PBEsol predicts that rock-salt CdTe (Fm-3m) (remark: without LO-TO splitting) has a highest phonon wavenumber at q = 0 (without LO–TO splitting) of 85 cm⁻¹. Experimentally, CdTe (F-43m) has a highest zone-centre phonon of 141 cm⁻¹ (Raman scattering). PET-MAD-S 1.6 (machine-learned potential) predicts that 9R Li (R-3m) (+2% uniaxial strain along [0001]) has a mean atomic volume of 21.4 Å³ per atom. Experiment gives unstrained Li (R-3m) a volume of 21.06 Å³/atom (20 K, diffraction). HSEsol predicts that Pb3ZrTi2O9 (Pmm2, No. 25) (-1% biaxial strain in the (001) plane) has a theoretical Eg of 3.32 eV. PBEsol predicts that VSSe (P6_3mc, No. 186) has an electronic DOS in a window of about ±0.2 eV centered on the Fermi energy of 0.445 states/eV per atom, a spin polarization ratio near the Fermi energy of -31.46 % and a largest atomic spin magnetic moment of 0.909 μB. r²SCAN gives MgZnO2 (P3m1, No. 156) (at 8 GPa) a mean atomic volume of 11.2 Å³ per atom. PBE predicts that MnCoPtNi (Pmmm, No. 47) (+1.5% biaxial strain in the (001) plane) has an electronic DOS in a window of about ±0.2 eV centered on the Fermi energy of 1.125 states/eV per atom, an average band velocity magnitude at EF of 2.662 10⁵ m/s, a spin polarization ratio near the Fermi energy of 26.55 % and a largest atomic spin magnetic moment of 2.968 μB. PBEsol predicts that CaCd2P2 (P-3m1, No. 164) (-0.8% uniaxial strain along [11-20]) has an E_strained − E_unstrained of 0.535 meV per atom and a σ (uniaxial, tension positive) of -0.865 GPa. PBE predicts that Ru3Co2Ga5 (R-3m, No. 166) (+1.5% biaxial strain in the (0001) plane) has a theoretical Eg of 0.00 eV. PET-OMat-S (machine-learned potential) predicts that Sc2BN3 (P-3m1, No. 164) has a lowest zone-center optical phonon frequency (negative if imaginary) of -514.8 cm⁻¹. r²SCAN predicts that ZrMoN2 (P-6m2, No. 187) (+2% biaxial strain in the (10-10) plane, other dimensions held) (remark: doubtful) has an average band velocity magnitude at EF of 2.403 10⁵ m/s. PBEsol predicts that Li2FeO3 (C2/m) (+1% biaxial strain in the (001) plane) has a magnetization M of 0.33 μB/atom. SevenNet-0+D3(BJ) (machine-learned potential) predicts that MgSn5O6 (P4mm, No. 99) has a lowest zone-center optical phonon frequency (negative if imaginary) of 10.53 cm⁻¹.